First-principles data

## rhombohedral Sb2Se2Te (#160), +2.4% shear, axes [11-20] and [0001]
HSE06+D3 results
theoretical minimum vertical band gap: 0.652 eV
energy relative to the unstrained structure: 0.615 meV atom⁻¹
shear component of the stress tensor: 0.369 GPa

## tetragonal Sr3ZnS4 (#123)
DD-RSH-CAM results
theoretical minimum vertical band gap: 2.918 eV

## C6H14O5 (C2), at 6 GPa
DFT (LDA) results
theoretical minimum vertical band gap: 5.977 eV

## HfSn2PtSe8 (P2/m)
HSE06+D3(BJ) results
theoretical minimum vertical band gap: 0.991 eV

## tetragonal Al7PSb6 (#119)
hybrid DFT (HSE06) results
theoretical minimum vertical band gap: 1.453 eV
G_Hill: 34.52 GPa
Young's modulus (Voigt–Reuss–Hill average): 86.85 GPa
C11: 112.1 GPa
C12: 24.52 GPa
C13: 43.51 GPa

## orthorhombic Ba2WO5 (#62), +1% biaxial strain parallel to (001)
hybrid DFT (HSE06) results
theoretical minimum vertical band gap: 4.370 eV
energy relative to the unstrained structure: 0.991 meV atom⁻¹
mean in-plane normal stress in the tension-positive convention: 1.292 GPa
experiment: unstrained Ba2WO5 (Pnma): band gap 3.9 eV (powder, UV-vis diffuse reflectance)

## Hf4ZrS8Te2 (C2/m), at 0.5 GPa
HSE06+D3(BJ) results
theoretical minimum vertical band gap: 0.497 eV

## FeO4 (I-42m), on the lattice of RuO4
LDA+U results
theoretical minimum vertical band gap: 1.020 eV

## monoclinic C20H28I2O4 (#14)
vdW-DF3-opt2 results
theoretical minimum vertical band gap: 3.464 eV

## orthorhombic GeSe, [010] axis strained uniaxially by +1.5%
QSGW results
theoretical minimum vertical band gap: 1.554 eV
experiment: unstrained GeSe (Pnma): smallest direct gap 1.15 eV (single crystal, room-temperature absorption)

## orthorhombic CClF3 (#36)
HSE06+D3 results
theoretical minimum vertical band gap: 8.695 eV

## orthorhombic Sc2S2Te (#71)
hybrid DFT (HSE06) results
theoretical minimum vertical band gap: 2.127 eV